Computed values

Calculations on HfZr3O8 (space group I-42m) with r²SCAN yield a formation energy of -3.73 eV per atom.
With rev-vdW-DF2, we obtain for Pt3S2Se4 (space group P3m1) a formation energy of -0.42 eV per atom.
With LDA, we obtain for Si2N2O (space group Cmc21) (remark: doubtful: it includes the strain energy of another functional's geometry) a formation energy of -1.91 eV per atom. When it is measured, the formation enthalpy is -888 kJ/mol (powder, 298.15 K, Knudsen-cell mass spectrometry).
With revTPSS, we obtain for Ba2MgH6 (space group P-3m1) a formation energy of -0.59 eV per atom.
Calculations on Zn2Cd3In2S8 (space group F222) with r²SCAN+D3(BJ)-ATM (remark: doubtful: it includes the strain energy of another functional's geometry) yield a formation energy of -0.86 eV per atom.
With WC, we obtain for Ta2TiNi (space group P4mm) (remark: doubtful: it includes the strain energy of another functional's geometry) a formation energy of -0.12 eV per atom.
Calculations on La2InTe (space group Cmcm) with r²SCAN+D4 yield a formation energy of -1.26 eV per atom.
Calculations on Ca4TeO3 (space group Pm-3m) with HSE06 yield a formation energy of -2.02 eV per atom.
With rMS-RPBEl, we obtain for AgAl4Si (space group R-3m) (remark: doubtful: it includes the strain energy of another functional's geometry) a formation energy of 0.05 eV per atom.
Calculations on MgTiAuLi (space group F-43m) with GGA-PBEsol yield a formation energy of -0.32 eV per atom.
With GAM, we obtain for MgNiP (space group P-6m2) a formation energy of -0.17 eV per atom.
With SevenNet-0+D3(BJ) (machine-learned potential), we obtain for BaSb2O4 (space group R-3m) a formation energy of -1.77 eV per atom.